Compound, Symmetry, Case, Theory, Remark, top zone-centre optical mode [cm^-1], lab value
Ga3InSSe3, "P3m1, trigonal", at 3 gigapascals, PET-OMat-S+D3(BJ) (machine-learned potential), without LO-TO splitting, 326, -
In3PAs2, Imm2, -, DFT (PBE), without LO-TO splitting, 294, -
Br6Cs2Sn, "Fm-3m, cubic", with the lattice vectors of Cs2SnI6, DFT-LDA, without LO-TO splitting, 193, -
Co2CuNi, "Cm, monoclinic", -, PET-OMat-S (machine-learned potential), without LO-TO splitting, 285, -
CdMgS4Zn2, "P3m1, trigonal", -, DFT (PBEsol), without LO-TO splitting, 378, -
Fe3Co4Pt5, Pmmm, -, MACE-MPA-0 (machine-learned potential), without LO-TO splitting, 218, -
O6Pb2SnTi, "P4mm, tetragonal", -, DFT (PBEsol), without LO-TO splitting, 749, -
Al2O6SrZr, "Imm2, orthorhombic", -, MACE-MPA-0 (machine-learned potential), without LO-TO splitting, 747, -
CuAu-ordered GaInSb2, "P-4m2, tetragonal", -2% equibiaxial strain in (001), DFT (PBEsol), without LO-TO splitting, 209, -
KO3Ta, "Pm-3m, cubic", -1.6% equibiaxial strain in (001), DFT (PBEsol), without LO-TO splitting, 595, "unstrained KO3Ta (cubic perovskite, Pm-3m): highest zone-centre phonon 838 cm⁻¹ (295 K, infrared reflectance)"
HfS4Ti, "P-3m1, trigonal", +1% equibiaxial strain in (0001), r²SCAN+D3(BJ), without LO-TO splitting, 358, -
Sr3Zr2SnO9, P4/mmm, -, MACE-MPA-0 (machine-learned potential), without LO-TO splitting, 768, -
MgCd2HgTe4, Pm, -, SevenNet-0+D3(BJ) (machine-learned potential), without LO-TO splitting, 252, -
FeSe, -, "free-standing 2D crystal, biaxially strained in plane by -2%", DFT (PBEsol), doubtful; without LO-TO splitting, 363, -
RuRhAl2, P4/mmm, -, PET-OMat-S (machine-learned potential), without LO-TO splitting, 358, -
Ga2SeTe, "P3m1, trigonal", -, PBEsol+D3, without LO-TO splitting, 300, -
Pb3ZrSn2O9, Cmmm, -, SevenNet-0 (machine-learned potential), without LO-TO splitting, 759, -
In4P3As, Amm2, -, PBE+D3(BJ), without LO-TO splitting, 318, -
GeSi7, P-4m2, -2% biaxial strain in the (001) plane, revPBE, without LO-TO splitting, 504, -
MnFe2CoNi8, C2/m, -, SevenNet-0 (machine-learned potential), without LO-TO splitting, 290, -
GeSi, "R-3m, rhombohedral", "uniaxial [11-20] strain of +3%, laterally clamped", DFT (PBE), without LO-TO splitting, 454, "Si0.5Ge0.5 (diamond-type random alloy, Fd-3m): highest zone-centre phonon 490 cm⁻¹ (film, 300 K, Raman scattering)"
wurtzite BN, -, -1.5% equibiaxial strain in (0001), PET-OMat-S (machine-learned potential), without LO-TO splitting, 1139, "unstrained BN (hexagonal, AA' stacking, P63/mmc): highest zone-centre phonon 1366 cm⁻¹ (Raman spectroscopy)"
NiPtRu2Si4, "Pm, monoclinic", -, PET-OMat-S (machine-learned potential), without LO-TO splitting, 446, -
AlGaP2, "Cm, monoclinic", -, DFT (PBEsol), without LO-TO splitting, 438, -
Ga4PAsSb2, R3m, -, PET-OMAD-S (machine-learned potential), without LO-TO splitting, 337, -
CSi, "P3m1, trigonal", -, DFT (PBEsol), without LO-TO splitting, 909, "CSi (3-layer polytype, F-43m): highest zone-centre phonon 795 cm⁻¹ (Raman)"
Cs2F2GaH4Li, "C2/m, monoclinic", +2% uniaxial deformation along [001], DFT (PBEsol), without LO-TO splitting, 1485, -
RbKBrI, P4/mmm, +1.2% biaxial strain in the (001) plane, DFT (PBE), without LO-TO splitting, 95, -
C11Si, "Cm, monoclinic", -, PET-OMat-S (machine-learned potential), without LO-TO splitting, 1258, -
zinc-blende CdS, F-43m, -, PBE+D3(BJ), without LO-TO splitting, 234, "CdS (F-43m): highest zone-centre phonon 246 cm⁻¹ (film, 4.1 nm, 100 K, in situ resonant Raman)"
SbInSe2Te, -, "sheet, +2% biaxial strain in its plane", PBE+D3, without LO-TO splitting, 181, -
Al2NP, "P3m1, trigonal", -1% equibiaxial strain in (0001), DFT (PBEsol), without LO-TO splitting, 643, -